First-principles data

Crystal & Space group & Case & Functional & Remark & Result & measured \\
\hline
rutile tin(IV) oxide & P42/mnm, No. 136 & - & r2SCAN+rVV10 & - & volume 12.0 Å^3/atom & volume 11.91 Å³/atom (diffraction) \\
perovskite yttrium orthoscandate & - & - & HSE06 hybrid DFT & - & HSE06 lattice thermal conductivity in the a direction at 300 K from the phonon BTE 3.54 W/(m·K); phononic thermal conductivity κph parallel to the crystallographic b axis at 300 K from the BTE at the HSE06 level 3.19 W/(m·K); lattice thermal cond. κ_latt ∥ c (T = 300 K, HSE06, Boltzmann eq.) 3.04 W/(m·K); cutoff MFP giving half of the total lattice thermal conductivity at 300 K by the BTE with the HSE06 hybrid functional 22.5 nm; HSE06-BTE average κ_lat at 300 K with no isotope scattering 3.26 W/(m·K); four-phonon scattering fraction for heat-carrying phonons at 300 K (BTE, HSE06) 16.7 % & YScO3 (cubic sesquioxide, Ia-3): thermal conductivity 4.1 W/(m K) (single crystal, undoped) \\
ScGe3Te6 & P-1 & temperature: 600, bands: hse06, carriers: holes, doping: 19 & strained cells' levels (r2SCAN, without spin-orbit coupling) & - & hole deformation potential 1.2 eV & - \\
sodium platinum oxide Na2PtO2 & Immm, No. 71 & - & r2SCAN's bands fitted to HSE06's (with spin-orbit coupling) & - & energy gap Eg of the band structure used, at the HSE06+SOC level 2.98 eV & - \\
thallium lanthanum iodide TlLaI & R-3m, No. 166 & (0001)-oriented surface & r2SCAN+rVV10 & - & ionization potential 4.16 eV & - \\
zircon-type ZrSiO4 & - & temperature: 300 & HSE06 hybrid DFT & - & lattice thermal cond. κ_latt ∥ c (T = 300 K, HSE06, Boltzmann eq.) 23.66 W/(m·K) & thermal conductivity 4.8 W/(m K) (zircon, along c, 298 K) \\
Sr6RhPt intermetallic & P-31c, No. 163 & wavelength: 633, thickness: 10 & r2SCAN, from the optical spectrum & - & plasma frequency of the conduction electrons 2.00 eV & - \\
Be2Ge2As3P & C2 & - & HSE06 hybrid DFT & - & theoretical VBM–CBM gap 1.33 eV & - \\
rhodium tin boride Rh6Sn4B & P63/mmc, No. 194 & (20-21)-oriented surface & r2SCAN meta-GGA & - & γ_surf 1.46 J/m2 & - \\
Cu2HgSiTe2Se2 & C2 & temperature: 500 & r2SCAN+rVV10 & - & lattice contribution to the c-axis thermal conductivity at 500 K from Boltzmann transport theory at the r2SCAN level 0.95 W/(m·K) & - \\
MgZn2-type Al2Hf & - & - & r2SCAN meta-GGA & - & ρ_calc 7.53 g/cm³; E_compound − E_competing phases -51 meV/atom; cohesive energy 5.03 eV per atom; electronic DOS g(EF) 0.28 per eV per atom & density 7.532 g/cm³ (X-ray) \\
barium digermanate & Cmce, No. 64 & - & r2SCANh, of the electrons alone, at long wavelengths & - & optical anisotropy Δn 0.079; refractive index 1.902 & - \\
NdHBr2 & P63/mmc, No. 194 & - & r2SCAN+rVV10 & - & modulus of rigidity (G) 17 GPa; Young modulus 43 GPa & - \\
Ho2CCl2 & R-3m, No. 166 & - & HSE06 hybrid DFT & 4f levels left out & theoretical VBM–CBM gap 1.62 eV & - \\
IrSbSe4 & C2/m & - & r2SCAN+rVV10 & - & volume 23.9 Å^3/atom & - \\
Zn4TeSe2S & I-42m & - & Boltzmann equation in r2SCAN & - & wave-like tunneling fraction of the lattice thermal conductivity at 300 K from the Boltzmann transport equation with r2SCAN 0.98 %; r2SCAN Boltzmann-transport lattice thermal conductivity anisotropy (highest/lowest direction) at 300 K 1.03; minimum over directions of the lattice thermal conductivity κl at 300 K from r2SCAN Boltzmann transport 12.46 W/(m·K); average phonon linewidth-to-frequency ratio at 300 K from the Boltzmann transport equation with r2SCAN 1.19 %; orientationally averaged κ_lat at 300 K from r2SCAN 12.6 W/(m·K) & - \\
ruthenium niobium oxide RuNbO4 & Cmmm, No. 65 & - & r2SCAN meta-GGA & - & ρ_calc 6.33 g/cm³; E_compound − E_competing phases 97 meV/atom; cohesive energy 6.03 eV per atom; electronic DOS g(EF) 0.35 per eV per atom & - \\
Rb2OsO2F4 & I4/mmm & - & BSE on r2SCAN & - & F K-edge linear dichroism 2.39 Mb; BSE core-exciton binding energy of the first F K-edge peak 2.3 eV & - \\
Ti6O2N & P-31m, No. 162 & - & r2SCAN+DMFT at 600 K with no U on the anions & - & DMFT optical spectral weight below 0.5 eV relative to band theory 93 %; T_vis of a 10 nm metal film from DMFT 23 %; DMFT solar absorptance of a flat surface 46 %; optical absorption coefficient α at λ = 5000 nm (DMFT) 25.4 per μm; DMFT-calculated reflectivity R at λ = 5000 nm 85 %; Eg from paramagnetic DMFT optics 0.0 eV & - \\
beta-tungsten monoboride & - & - & r2SCAN, with independent particles & - & extinction coefficient κ of the film at a wavelength of 365 nm 2.46; optical constant n of the film at a wavelength of 365 nm 2.22 & - \\
lanthanum zinc oxide La2ZnO4 & Cmce, No. 64 & - & HSE06 hybrid DFT & - & theoretical VBM–CBM gap 3.53 eV & - \\
GaV4GeC2 & P-6m2, No. 187 & - & phonons alone in r2SCAN, at 300 K & - & electron mean free path λ at 300 K (r2SCAN) 7.3 nm & - \\
gallium aluminum phosphide GaAlP2 & P-4m2, No. 115 & temperature: 300, grain: 20, mass of: Ga, mass: 27.0 & Boltzmann equation in r2SCAN, with Ga's mass set to 27 & - & average lattice thermal conductivity at 300 K (BTE, r2SCAN) with the atomic mass of one element changed 96.65 W/(m·K); largest eigenvalue of κ_lat (r2SCAN, phonon BTE, T = 300 K, one element's mass altered) 97.83 W/(m·K); lowest directional κL at 300 K (r2SCAN, phonon BTE, mass of one element altered) 94.29 W/(m·K); ratio of maximum to minimum directional lattice thermal conductivity at 300 K from the Boltzmann transport equation with r2SCAN and an altered atomic mass for one element 1.04; isotopically pure average lattice thermal conductivity at 300 K (r2SCAN, BTE, one element's mass changed) 98.23 W/(m·K); average frequency-normalised phonon broadening at 300 K from Boltzmann transport in r2SCAN with a modified mass for one element 0.29 % & - \\
CaBe2Ge2-type Ni2SmAs2 & - & - & r2SCAN with the coupling to phonons & - & linear specific heat coefficient γel (r2SCAN, incl. any SOC correction) 5.69 mJ/(mol K²) & - \\
ScTe2 & Pnma & - & r2SCAN+U+rVV10 & - & ρ_calc 5.33 g/cm³; E_compound − E_competing phases 104 meV/atom & - \\
TbFeO3 & R-3 & - & r2SCAN+U & - & modulus of rigidity (G) 61 GPa; Young modulus 163 GPa & - \\
yttrium nickel sulfide Y4NiS3 & R-3m, No. 166 & - & r2SCAN meta-GGA & - & volume 21.5 Å^3/atom & - \\
TaBO4 & I41/amd & - & MPB, on r2SCAN+rVV10 with the gap of HSE06 & - & minimum waveguide pitch (two guides, λ = 450 nm) 699 nm & - \\
corundum-type Nb2Mg4O9 & - & - & Boltzmann equation in r2SCAN & - & wave-like tunneling fraction of the lattice thermal conductivity at 300 K from the Boltzmann transport equation with r2SCAN 8.22 %; r2SCAN Boltzmann-transport lattice thermal conductivity anisotropy (highest/lowest direction) at 300 K 1.07; minimum over directions of the lattice thermal conductivity κl at 300 K from r2SCAN Boltzmann transport 7.44 W/(m·K); average phonon linewidth-to-frequency ratio at 300 K from the Boltzmann transport equation with r2SCAN 1.77 %; orientationally averaged κ_lat at 300 K from r2SCAN 7.6 W/(m·K) & - \\
lithium copper cobalt oxide Li2CuCoO4 & Imma, No. 74 & - & r2SCAN meta-GGA & - & formation energy per atom -1.51 eV per atom & - \\
Ca2SnS4 & Pnma & - & Boltzmann equation in r2SCAN & - & wave-like tunneling fraction of the lattice thermal conductivity at 300 K from the Boltzmann transport equation with r2SCAN 6.86 %; r2SCAN Boltzmann-transport lattice thermal conductivity anisotropy (highest/lowest direction) at 300 K 1.65; minimum over directions of the lattice thermal conductivity κl at 300 K from r2SCAN Boltzmann transport 2.53 W/(m·K); average phonon linewidth-to-frequency ratio at 300 K from the Boltzmann transport equation with r2SCAN 1.64 %; orientationally averaged κ_lat at 300 K from r2SCAN 3.47 W/(m·K) & - \\
Ca2ZnN2 & I4/mmm & start: r²SCAN & GW (G0W0@r2SCAN) & - & theoretical VBM–CBM gap 1.90 eV & band gap 1.6 eV (crystalline Ca2ZnN2, powder) \\